* BaNa2S2 in P-3m1: PBEsol atomic volume 26.4 Å3/atom
* Hf5B4N in R-3m, #166: PBEsol atomic volume 13.2 Å3/atom
* clinopyroxene CaMgSi2O6: PBE0@PBE computed band gap 8.02 eV
* BaCrSb2 in I4/mmm, #139, at 1.5 GPa: WC mean density of states in a window of roughly ±0.2 eV centred on E_F 0.706 states/eV per atom, max. atomic spin moment m_s 3.446 Bohr magnetons
* ScInAlN3 in Imm2, -0.5% uniaxial strain along [100]: PBE E(ε) − E(0) 0.342 meV per atom, uniaxial stress (tension positive) -1.829 GPa
* Sb2SeTe2, sheet, +2% biaxial strain in its plane: PBE average nearest-neighbor distance ⟨d_NN⟩ 2.995 Å, vertical height h between the lowest and highest atoms 7.143 Å, distance from tellurium to the closest atom in its first coordination shell 3.027 Å, longest center-to-vertex distance in the Te coordination polyhedron 3.201 Å
* BeSeO4 in I-4, #82, on the lattice of BeSO4: r²SCAN minimum optical phonon frequency ω_min at the Γ point (imaginary modes negative) 205.8 cm^-1
* Ca2BiNbO6 in P4/mmm, #123: PBE computed band gap 0.00 eV
* RuWNiAl in F-43m, #216: PBEsol mean density of states in a window of roughly ±0.2 eV centred on E_F 0.737 states/eV per atom, mean Fermi speed 2.982 10⁵ m/s, orientationally averaged unscreened plasma frequency 4.061 eV, direction-averaged ρλ 10.51 10⁻¹⁶ Ω m²
* Sb2Se2Te in R-3m, #166: rVV10 C44 27.22 GPa
* MnNi2CoB2 in Cm, #8: PET-OMat-S (machine-learned potential) atomic volume 9.0 Å3/atom
* PbMnCl2I2, isolated sheet, +4.8% biaxial strain in its plane: PBEsol+U max. atomic spin moment m_s 4.651 Bohr magnetons
* GeBi2S2Te2 in I-4m2, #119, on the lattice of SnBi2S2Te2: PBE computed band gap 0.00 eV
* GeTaCSn in P3m1, #156: r²SCAN (remark: doubtful: it includes the strain energy of another functional's geometry) formation energy per atom 0.68 eV per atom
* YInN2 in P4/nmm, #129, -1.6% uniaxial strain along [110]: PET-MAD-S 1.6+D3(BJ) (machine-learned potential) E(ε) − E(0) 2.718 meV per atom, uniaxial stress (tension positive) -4.163 GPa
* dhcp Pd, +3% biaxial strain in the (0001) plane: MEAM (force field) atomic volume 15.2 Å3/atom; vs experiment: unstrained Pd (Fm-3m): volume 14.71 Å³/atom (diffraction)
* MgCdAlGa3S8 in R3m: MACE-MPA-0 (machine-learned potential) arithmetic mean of the Voigt and Reuss shear moduli 27.96 GPa, aggregate Young's modulus Y (VRH) 75.05 GPa, C11 132.4 GPa, C12 60.70 GPa, C13 46.52 GPa, C33 141.0 GPa
* BaZr2O5 in C2/m, #12: PBEsol electron effective mass m* 1.17 mₑ
* TeMoO6 in P4mm, #99: PBEsol static dielectric constant ε_0 30.7
* Cd2Sc2AlGaO8 in Pm, #6, on the lattice of Mg2Sc2AlGaO8: PBE (remark: doubtful) directional harmonic mean hole mass ⟨1/m_h*⟩⁻¹ 2.643 mₑ
* SnSi3Ge4 in Cc, #9: PBEsol (remark: doubtful: it includes the strain energy of another functional's geometry) energy difference ΔE with respect to the Cm arrangement having 42% dissimilar-atom pairs -4.888 meV per atom
* TaMo5N6 in C2/m, #12, at 2 GPa: PBEsol a 12.36 Å, cell parameter along the b axis 2.839 Å, c-axis length 7.507 Å, density ρ 10.42 g/cm^3, average nearest-neighbor distance ⟨d_NN⟩ 2.152 Å, distance from tantalum to the closest atom in its first coordination shell 2.162 Å
* Pt4GeSi3 in Pm, +2.4% biaxial strain in the (100) plane, other dimensions held: PBE mean density of states in a window of roughly ±0.2 eV centred on E_F 0.279 states/eV per atom, E(ε) − E(0) 19.03 meV per atom, average in-plane normal stress (+ tensile, − compressive) 7.593 GPa
* BN in P-6m2, +2.25% shear strain between [1-100] and [0001]: GFN1-xTB (tight binding) (remark: doubtful: differences from other cells or methods may come from unequal k-meshes, smearings or other settings) minimum optical phonon frequency ω_min at the Γ point (imaginary modes negative) 10.77 cm^-1